DFT results

When rocksalt CrN is calculated with DFT-PBEsol (remark: not the ground state), the a-axis lattice constant is 4.053 angstrom, the density is 6.583 g/cc, the mean nearest-neighbour (NN) spacing is 2.027 angstrom and the shortest interatomic contact is 2.027 angstrom. Experiment gives CrN (Fm-3m) a = 4.14 Å (fcc metal lattice, 298 K) and a density of 6.1 g/cm³ (NaCl type, X-ray density, X-ray powder diffraction).
When Pb₅S₂Se₃ (Immm, orthorhombic) is calculated with DFT-r2SCAN, the a-axis lattice constant is 4.306 angstrom, the b-axis length is 6.105 angstrom and the lattice constant c is 21.56 angstrom.
When Cd substituting for Cu in AgCu2Cl4 (P-42m) (1 in 8) is calculated with DFT-PBEsol, the a-axis lattice constant is 5.250 angstrom, the lattice constant c is 5.902 angstrom, the avg. dopant–NN distance (4 neighbors) is 2.475 angstrom and the relative change in volume per atom is 2.780 %.
When Si substituting for Te (6-fold site) in Bi2Te3-type In2Te3 (R-3m) (1 in 21) is calculated with r2SCAN+D3(BJ), the a-axis lattice constant is 4.271 angstrom, the lattice constant c is 28.47 angstrom, the avg. dopant–NN distance (6 neighbors) is 2.916 angstrom and the relative change in volume per atom is -2.804 %.
We ran DFT-PBEsol on Al (I4/mmm, tetragonal) (remark: doubtful: the k-mesh, or the interpolation on it, may be too coarse) and found that its a-axis lattice constant is 2.812 angstrom, its lattice constant c is 4.106 angstrom, its mean nearest-neighbour (NN) spacing is 2.812 angstrom and its shortest interatomic contact is 2.812 angstrom.
When the point defect Cd_W in chi-WCo₃ (1 out of 6) is calculated with DFT-PBEsol, the a-axis lattice constant is 5.061 angstrom, the lattice constant c is 4.067 angstrom, the avg. dopant–NN distance (12 neighbors) is 2.579 angstrom and the relative change in volume per atom is 1.139 %.
When Pt3Si (C2/m) is calculated with DFT-r2SCAN, the a-axis lattice constant is 7.681 angstrom, the b-axis length is 7.859 angstrom, the lattice constant c is 5.389 angstrom, the density is 17.10 g/cc, the mean nearest-neighbour (NN) spacing is 2.383 angstrom and the angle between the a and c axes of the conventional cell is 132.9 °. Experiment gives it a = 7.724, b = 7.767, c = 5.39 Å (on the paper's own axes) and a density of 17.56 g/cm³ (α, low-temperature, GePt3 type).
When In₃Ga₃Se₅Te (P3m1, trigonal) is calculated with r2SCAN+D3(BJ), the a-axis lattice constant is 3.941 angstrom and the lattice constant c is 24.94 angstrom.
When Pb₃S₂Te (C2/c, monoclinic) is calculated with DFT-r2SCAN, the a-axis lattice constant is 7.498 angstrom, the b-axis length is 13.24 angstrom, the lattice constant c is 7.554 angstrom, the density is 7.657 g/cc, the mean nearest-neighbour (NN) spacing is 2.974 angstrom and the angle between the a and c axes of the conventional cell is 109.8 °.
When the point defect Cu_Zn in Cd₂Zn₂S₃Se (Fmm2, orthorhombic) (doped with 25% copper) is calculated with DFT-r2SCAN, the a-axis lattice constant is 7.953 angstrom, the b-axis length is 8.003 angstrom, the lattice constant c is 11.46 angstrom, the avg. dopant–NN distance (4 neighbors) is 2.333 angstrom and the relative change in volume per atom is -1.381 %.
We ran DFT-r2SCAN on the point defect Se_Sb (site 2 of 8) in Ga₅Al₃Sb₈ (Cm, monoclinic) (1 out of 24) and found that its a-axis lattice constant is 7.550 angstrom, its b-axis length is 4.356 angstrom, its lattice constant c is 28.41 angstrom, its avg. dopant–NN distance (4 neighbors) is 2.624 angstrom and its relative change in volume per atom is 0.094 %.
When CuBSSe (I2₁2₁2₁, orthorhombic) is calculated with DFT-r2SCAN, the a-axis lattice constant is 5.033 angstrom, the b-axis length is 5.236 angstrom and the lattice constant c is 9.355 angstrom.
We ran DFT-r2SCAN on Zn substituting for Al in ZrCuAl2 (P4/mmm) (1 in 16) and found that its a-axis lattice constant is 4.040 angstrom, its lattice constant c is 3.969 angstrom, its avg. dopant–NN distance (12 neighbors) is 2.839 angstrom and its relative change in volume per atom is -0.115 %.
When Ba₃MoO₆ (C2/m, monoclinic) is calculated with DFT-HSE06, the a-axis lattice constant is 10.48 angstrom, the b-axis length is 6.089 angstrom, the lattice constant c is 6.280 angstrom, the density is 5.992 g/cc, the mean nearest-neighbour (NN) spacing is 2.134 angstrom and the angle between the a and c axes of the conventional cell is 123.3 °.
When the point defect Cu_Mn in Rb₂MnSe₂ (Ibam, orthorhombic) (1 out of 6) is calculated with DFT-r2SCAN (remark: not the ground state), the a-axis lattice constant is 7.300 angstrom, the b-axis length is 13.81 angstrom, the lattice constant c is 6.549 angstrom, the avg. dopant–NN distance (4 neighbors) is 2.504 angstrom and the relative change in volume per atom is -1.623 %.
When Ga₆AlP₅As₂ (P1, triclinic) is calculated with DFT-r2SCAN, the a-axis lattice constant is 3.903 angstrom, the b-axis length is 6.755 angstrom and the lattice constant c is 11.69 angstrom.
When In₂Ga₂SeTe₃ (P3m1, trigonal) is calculated with r2SCAN+D3(BJ), the a-axis lattice constant is 4.115 angstrom and the lattice constant c is 17.31 angstrom.
When In₅GaAs₃Sb₃ (P3m1, trigonal) is calculated with DFT-r2SCAN, the a-axis lattice constant is 4.431 angstrom and the lattice constant c is 21.78 angstrom.
We ran r2SCAN+D3(BJ) on tetradymite-type Bi2Te2Se (R-3m) and found that its a-axis lattice constant is 4.303 angstrom and its lattice constant c is 30.99 angstrom. Measurements on Bi2Te2Se (R-3m) find a = 4.28, c = 29.86 Å.
We ran DFT-r2SCAN on the point defect Pd_Au in AuAg₂ (Immm, orthorhombic) (1 out of 9) and found that its a-axis lattice constant is 2.879 angstrom, its b-axis length is 4.135 angstrom, its lattice constant c is 8.678 angstrom, its avg. dopant–NN distance (12 neighbors) is 2.879 angstrom and its relative change in volume per atom is -0.605 %.
When the point defect Zn_Ga (next to 1 Fe and 10 Ga) in MnFeGa₁₂ (Amm2, orthorhombic) (1 out of 24) is calculated with DFT-r2SCAN, the a-axis lattice constant is 8.876 angstrom, the b-axis length is 7.417 angstrom, the lattice constant c is 6.492 angstrom, the avg. dopant–NN distance (11 neighbors) is 2.749 angstrom and the relative change in volume per atom is -0.354 %.
When Cu substituting for Cd in SrCd2As2 (P-3m1) (1 in 12) is calculated with DFT-r2SCAN, the a-axis lattice constant is 4.442 angstrom, the lattice constant c is 7.488 angstrom, the avg. dopant–NN distance (4 neighbors) is 2.699 angstrom and the relative change in volume per atom is -1.365 %.
We ran DFT-r2SCAN on ZrPtGe (Pnma, orthorhombic) and found that its a-axis lattice constant is 6.696 angstrom, its b-axis length is 3.987 angstrom, its lattice constant c is 7.699 angstrom, its density is 11.60 g/cc, its mean nearest-neighbour (NN) spacing is 2.617 angstrom and its shortest interatomic contact is 2.534 angstrom. In the lab, it shows a = 6.658, b = 3.975, c = 7.665 Å (powder XRD, on the paper's own axes).
We ran DFT-r2SCAN on the point defect Co_Ni in Hf₂TiNi₄Si₄ (Immm, orthorhombic) (1 out of 12) and found that its a-axis lattice constant is 3.809 angstrom, its b-axis length is 6.274 angstrom, its lattice constant c is 12.47 angstrom, its avg. dopant–NN distance (10 neighbors) is 2.531 angstrom and its relative change in volume per atom is -0.129 %.